Simulation summary

1. PtSb2Te5 (R-3m, #166): r2SCAN+rVV10 bulk modulus K 36 GPa
2. (101) Ba2FO4RbTi surface (I4/mcm, #140): r²SCAN E_vac − E_VBM 5.14 eV
3. CuLi3S8 (R-3, #148): r²SCAN mean atomic volume 17.5 A^3/atom
4. B3LaO6 (R3, #146): HSE06 mean atomic volume 8.7 A^3/atom [observed: B3LaO6 (C2/c): volume 10.60 Å³/atom (diffraction)]
5. (10-11) Mg4N12P6Te surface (P63mc, #186): r²SCAN (remark: may be polar) surface energy γ 1.47 J/m²
6. T′-La2O4Pd (I4/mmm, #139): r²SCAN calculated density 7.11 g cm⁻³, formation energy ΔE_cp relative to the most competing phases 40 meV per atom, D(E_F) 0.41 per eV per atom [observed: density 7.177 g/cm³ (powder, X-ray)]
7. NbO10V3 (Pc, #7): r2SCAN+U bulk modulus K 122 GPa
8. CsCuPSe3 (P21/c), temperature: 300, doping: 20: r2SCAN's bands with HSE06's correction to the gap (with spin-orbit coupling) calculated signed energy gap E_g including SOC (negative for overlapping bands) 2.42 eV
9. LaNb3O8 (Amm2, #38): r²SCAN lowest of the three principal plasma energies 0.15 eV, second-highest principal plasma energy divided by the highest 0.62, solar absorptance of a flat surface 64 %, visible light transmittance of a film 10 nm thick 81 %, −ε′/ε″ (633 nm) 0.00, reflectivity at 633 nm 31 %
10. In2MgP4Si (I-42m, #121): HSE06 calculated band gap E_g 2.40 eV
11. Ag4CdP12 (Pbcn, #60): r²SCAN magnetic moment per atom 0.00 Bohr magnetons per atom
12. YZr3N4 (Pm-3m): r²SCAN calculated density 6.90 g cm⁻³, formation energy ΔE_cp relative to the most competing phases 51 meV per atom, cohesive energy 6.96 eV atom⁻¹, D(E_F) 0.28 per eV per atom